Calculated properties

MnPtTe2 (P-3m1), (10-10) surface, 3.7 Å film; PBE; magnetic moment per atom 1.23 μB per atom
rock-salt HfC (Fm-3m), W substituting for Hf, 25% W; PBEsol; electronic density of states near the Fermi level (within about 0.4 eV) 0.286 states/eV per atom
(111)-oriented CaF2-type cobalt disilicide surface, 9.2 Å thick; LDA (remark: doubtful: it includes the strain energy of another functional's geometry); surface energy 1.85 J/m^2
Na6Cl5Br (P2/m), neutral sodium vacancy defect (site 4 of 4), calculated in a cell of 24 atoms; PBE; mean outward NN displacement Δr around the defect 0.036 Å; largest host-atom relaxation distance 0.149 Å
Ge2CO2 (I-4m2), sheet, 2 layers; r2SCAN+D3(BJ) (remark: doubtful); harmonic average of the effective mass of holes over crystal directions 0.557 m0
(110)-oriented Fe3Ni2 surface (C2/m), 3.8 Å thick; PBEsol; electronic density of states near the Fermi level (within about 0.2 eV) 1.073 states/eV per atom; maximum local spin moment 2.797 μ_B
MgZnO2 (P3m1), (11-20) surface, 4.9 Å film; HSE06+D3(BJ); calculated lowest direct band-gap energy E_dir 3.757 eV; vs expt.: MgZnO2 (alloy, P63mc): band gap 4.5 eV (film)
(110)-oriented Na2LiGaAs2 surface (Cmce), 4.6 Å thick; PBE; CBM depth below vacuum 3.02 eV
Ni4GeSi (Pmn21), (010) surface, 10.0 Å film; r2SCAN; electronic density of states near the Fermi level (within about 0.2 eV) 0.585 states/eV per atom
Ta3W3C5 (Cm); PET-OMAD-S (machine-learned potential); E_f -0.32 eV/atom
PbSiCSn (Cm); LDA; E_f 0.56 eV/atom
(100)-oriented PdPtGeSi surface (Pmn2_1), 3.6 Å thick; PBEsol; electronic density of states near the Fermi level (within about 0.2 eV) 0.581 states/eV per atom
(001)-oriented LiTiO2 surface (I4_1/amd), 6.3 Å thick; PBEsol; E_vac − EF 2.35 eV
RuPtCu2Al8 (C222), neutral Al vacancy (next to 11 Al, 2 Cu and 2 Pt), 36-atom cell; rSCAN; electronic density of states near the Fermi level (within about 0.4 eV) 0.389 states/eV per atom
rock-salt CaTe (Fm-3m), (110) surface, 11.1 Å film; LDA; CBM depth below vacuum 2.83 eV; vs expt.: CaTe (Fm-3m): electron affinity 3.53 eV (temperature dependence of conductivity and thermionic emission)
ordered Hf0.75Zr0.25Se2 (P2/m); HSE06@PBE; calculated lowest direct band-gap energy E_dir 1.163 eV